Within r²SCAN, Cs₂ThO₃ [No. 12] is found to have a formation energy of -2.69 eV per atom. Ti₂Nb₁₂Cu [No. 139] was studied in r²SCAN, where its formation energy equals -0.01 eV per atom. Within r²SCAN, Ca₃Ga₈ [No. 71] is found to have a formation energy of -0.52 eV per atom. Within r²SCAN, SrYAgS₃ [No. 12] is found to have a formation energy of -1.88 eV per atom. KF5 [Fmm2] was studied in vdW-DF3-opt2, where its formation energy equals -1.09 eV per atom. LiNd₃SiSe₄S₃ [No. 173] was studied in r²SCAN+rVV10, where its formation energy equals -1.82 eV per atom. TcFeOsGe [F-43m] was studied in r²SCAN, where its formation energy equals 0.00 eV per atom. Measurements on ZrCl2 (phase not stated) find a formation enthalpy of -502 kJ/mol (298.15 K). Within HSE06+D3, ZrCl2 [P63/mmc] is found to have a formation energy of -1.94 eV per atom. TlSc₂Ga₃O₉ [No. 185] was studied in r²SCAN, where its formation energy equals -2.43 eV per atom. BaNiSn₂Sb [No. 107] was studied in r²SCAN, where its formation energy equals -0.54 eV per atom. Within r²SCAN+rVV10, Cs2W2O7 [R-3m] is found to have a formation energy of -2.21 eV per atom. Within r²SCAN, SrMgTaN₃ [No. 9] is found to have a formation energy of -1.31 eV per atom. Experiment gives MoOCl4 (phase not stated) a formation enthalpy of -641.3 kJ/mol (298 K). Within r²SCAN+D4, MoOCl₄ [No. 79] is found to have a formation energy of -1.31 eV per atom. Within r²SCAN, Hf₆Be₂₂B [No. 225] is found to have a formation energy of -0.20 eV per atom. Sr₂RhH₂ [No. 139] was studied in GGA-PBEsol, where its formation energy equals -0.43 eV per atom. Sc₂MgGa₂ [No. 127] was studied in r²SCAN, where its formation energy equals -0.57 eV per atom. Within r²SCAN, Ba2ZrSnO6 [P4/mmm] is found to have a formation energy of -3.05 eV per atom. Within r²SCAN, HfTaNb₄ [No. 123] (no spin) is found to have a formation energy of 0.03 eV per atom. Experiment gives SnS (Pnma) a formation enthalpy of -100 kJ/mol, or -0.52 eV per atom. SnS [No. 40] was studied in r²SCAN+rVV10, where its formation energy equals -0.50 eV per atom. Rb₂MgBr₄ [No. 139] was studied in r²SCAN+rVV10, where its formation energy equals -1.88 eV per atom. Within r²SCAN, Ac₂CdO₄ [No. 14] is found to have a formation energy of -2.85 eV per atom. RhCuBe₂ [No. 225] was studied in GGA-PBEsol, where its formation energy equals -0.43 eV per atom. Measurements on BaSn3 (P63/mmc) find a formation enthalpy of -46.5 kcal/mol (298 K). Within GGA-PBEsol, BaSn₃ [No. 194] is found to have a formation energy of -0.53 eV per atom. Ag₆SbAsS₆ [No. 146] was studied in r²SCAN, where its formation energy equals -0.19 eV per atom. LiMoN2H [P3m1] was studied in vdW-DF3-opt2, where its formation energy equals -0.67 eV per atom. Within r²SCAN, PdPt3S4 [Fmmm] is found to have a formation energy of -0.53 eV per atom. Within r²SCAN+rVV10, CaBiI [No. 139] is found to have a formation energy of -1.21 eV per atom. In experiments on RbBr3 (Pnma), the formation enthalpy is -100 kcal/mol (298 K). RbBr₃ [No. 12] was studied in r²SCAN+rVV10, where its formation energy equals -1.00 eV per atom. Within HSE06+D3, NH₄GaHBr₃ [No. 198] is found to have a formation energy of -0.61 eV per atom. Fe₂PdGe [No. 123] was studied in r²SCAN, where its formation energy equals -0.10 eV per atom. Within r²SCAN, half-Heusler ScNiSb [F-43m] is found to have a formation energy of -0.99 eV per atom. Li₄Au₂InSn [No. 115] was studied in r²SCAN, where its formation energy equals -0.54 eV per atom.